CsAgMgTe2 in I-4m2 was studied in r2SCAN+rVV10, where its bulk modulus equals 25 GPa.
Mn3Ta2S8 in Pbam was studied in r2SCAN, where its bulk modulus equals 29 GPa.
Within r2SCAN, WMo in C2/m is found to have a bulk modulus of 296 GPa.
Within r2SCAN, Ni3CrS4 in P-43m is found to have a bulk modulus of 59 GPa.
Within r2SCAN+U, Na2FeCl4 in Pbam is found to have a bulk modulus of 31 GPa.
Within r2SCAN+rVV10, ZrHSeI in R3m is found to have a bulk modulus of 42 GPa.
Within r2SCAN, Ta5Mn4Fe in P4/mmm is found to have a bulk modulus of 246 GPa.
Li2SiF6 in P321 was studied in r2SCAN, where its bulk modulus equals 53 GPa.
Ni5GeS2 in I4/mmm was studied in r2SCAN+rVV10, where its bulk modulus equals 67 GPa.
BaCu in P63/mmc was studied in r2SCAN+rVV10, where its bulk modulus equals 19 GPa.
Hf2MnCo in Fm-3m was studied in r2SCAN, where its bulk modulus equals 163 GPa.
Within r2SCAN, Y2Pt4GaGe3 in P-4m2 is found to have a bulk modulus of 146 GPa.
Within r2SCAN+rVV10, TiSnO3 in P21/m is found to have a bulk modulus of 50 GPa. Experiment gives TiSnO3 (R-3) a bulk modulus of 23 GPa (synchrotron powder diffraction in a diamond anvil cell to 19 GPa).
Within r2SCAN+U, Cu3CoF8 in P1 is found to have a bulk modulus of 46 GPa.
SrBi7Ti6O24 in P1 was studied in r2SCAN, where its bulk modulus equals 88 GPa.
BaZn3Ge2 in C2/m was studied in r2SCAN, where its bulk modulus equals 56 GPa.